Calculated properties

- Cs4GaVCl12 in R-3m: SevenNet-0 (machine-learned potential) K_0 8 GPa
- VNiSb in F-43m: SevenNet-l3i5 (machine-learned potential) K_0 124 GPa
- ZrWC2 in P4/mmm, No. 123, lattice parameters set to ZrTaC2 values: r2SCAN meta-GGA K_0 252 GPa
- Nb4VN5 in I4/mmm, No. 139: MACE-MPA-0 (machine-learned potential) K_0 269 GPa
- α-Sn in Fd-3m, No. 227: r2SCAN meta-GGA K_0 43 GPa; vs experiment: bulk modulus = 43 GPa (diamond cubic (alpha))
- SrZrPd2Bi2 in R3m, No. 160: PET-OMat-S (machine-learned potential) K_0 57 GPa
- InAlO3 in R3c, No. 161: SevenNet-l3i5 (machine-learned potential) K_0 167 GPa
- Nb2MnCoSb2 in R3m, No. 160: DFT (PBE) K_0 160 GPa
- SiGe in P63/mmc: r2SCAN meta-GGA K_0 82 GPa
- ScSi2TaO8 in I-4, No. 82: MACE-MPA-0 (machine-learned potential) K_0 213 GPa
- L12 ScIn3: r2SCAN meta-GGA K_0 64 GPa
- HfN in P6_3mc, No. 186: DFT-LDA K_0 209 GPa; vs experiment: HfN (rock salt, Fm-3m): bulk modulus = 306 GPa (from single-crystal elastic constants)
- HfGeSi2O8 in P2/m, No. 10: MACE-MPA-0+D3(BJ) (machine-learned potential) K_0 258 GPa
- ThOs2Ge2 in I4/mmm, No. 139: DFT (PBEsol) K_0 182 GPa
- SiC in R-3m, No. 166: PBE+D4 K_0 198 GPa; vs experiment: SiC (cubic, F-43m): bulk modulus = 210 GPa (293 K, polycrystal average from single-crystal data)
- In2Al3P4As in R3m: PET-MAD-S 1.6 (machine-learned potential) K_0 71 GPa
- ReMoO6 in P4mm, No. 99: vdW-DF2 K_0 163 GPa
- ZnSiN2 in P3m1, No. 156: MACE-MPA-0 (machine-learned potential) K_0 165 GPa
- ordered Sc0.5Ga0.5N in P4/mmm, No. 123, lattice parameters set to ScAlN2 values: DFT (PBE) K_0 245 GPa
- AgCuAl in P3m1, No. 156: EAM (force field) K_0 120 GPa
- Al3P2Sb in P3m1, No. 156: PET-MAD-S 1.6 (machine-learned potential) K_0 68 GPa
- CoPd2Fe in P4/mmm, No. 123: PET-OMat-S (machine-learned potential) K_0 153 GPa
- NaCl-type HgSe: PET-OMat-S (machine-learned potential) K_0 53 GPa; vs experiment: HgSe (F-43m): bulk modulus = 50 GPa
- Cd6HgTe7 in R3m, No. 160: PET-OMat-S (machine-learned potential) K_0 34 GPa
- Sc2GaAlO6 in Cm: DFT-LDA K_0 172 GPa
- Ca2ZnGe3H2 in Pm, No. 6: PET-OMat-S (machine-learned potential) K_0 46 GPa
- ZnHfO3 in R3c, No. 161: MACE-MPA-0+D3(BJ) (machine-learned potential) K_0 126 GPa
- Sn3S5Se in P3m1, No. 156: PET-OMat-S+D3(BJ) (machine-learned potential) K_0 37 GPa
- FePt2Ni in P2/m, No. 10: PET-OMat-S (machine-learned potential) K_0 140 GPa
- Pb3C2Ge in P21: PET-MAD-S 1.6 (machine-learned potential) K_0 64 GPa
- Ga3AlSb2As2 in P3m1: PET-OMat-S (machine-learned potential) K_0 50 GPa
- V4Au5 in I4/mmm, No. 139: PET-MAD-S 1.6 (machine-learned potential) K_0 155 GPa